According to PET-OMat-S (machine-learned potential), tetragonal Ca$_2$LaSc (#99) (remark: without LO-TO splitting) has a top optical phonon of 180 cm-1.
At the r2SCAN meta-GGA level, Pd2Ag2Al (I4/mmm) (remark: without LO-TO splitting) shows a top optical phonon of 332 cm-1.
According to r2SCAN meta-GGA, monoclinic MgZn$_2$Se$_2$Te (#8) (remark: without LO-TO splitting) has a top optical phonon of 290 cm-1.
At the DFT (PBEsol) level, tetragonal HfInSe (#129) (remark: without LO-TO splitting) shows a top optical phonon of 228 cm-1.
According to rev-vdW-DF2, CTe2 (Pa-3) (at 1.5 GPa) (remark: doubtful: the differences between the cells may be largely numerical noise or rounding; without LO-TO splitting) has a top optical phonon of 1039 cm-1.
According to SevenNet-l3i5 (machine-learned potential), rhombohedral TlMgZnBO$_3$Br$_2$ (#146) (remark: without LO-TO splitting) has a top optical phonon of 1208 cm-1.
At the DFT (PBEsol) level, cubic IrRhZnAl (#216) (remark: without LO-TO splitting) shows a top optical phonon of 313 cm-1.
At the r2SCAN meta-GGA level, tetragonal CuAlCl$_4$ (#82) (remark: without LO-TO splitting) shows a top optical phonon of 478 cm-1.
At the rVV10 level, orthorhombic SiSe$_2$ (#72) (external pressure of 6 GPa) (remark: without LO-TO splitting) shows a top optical phonon of 486 cm-1. Experimentally, SiSe2 (bulk chain structure of edge-sharing tetrahedra, Ibam) at ambient pressure has a highest zone-centre phonon of 515 cm⁻¹ (Raman).
At the MACE-MPA-0 (machine-learned potential) level, tetragonal Sc$_2$HfAlC (#123) (remark: without LO-TO splitting) shows a top optical phonon of 429 cm-1.
At the HSE06 hybrid DFT level, BaMoPO6 (#149) (remark: not the ground state; without LO-TO splitting) shows a top optical phonon of 814 cm-1.
At the DFT-LDA level, 1T-TaS$_2$ (biaxial ε$_∥$ = +2.4%, (0001) plane) (remark: without LO-TO splitting) shows a top optical phonon of 367 cm-1. In experiments on unstrained TaS2 (2H, P63/mmc), the highest zone-centre phonon is 404 cm⁻¹ (single crystal, 300 K, Raman spectroscopy).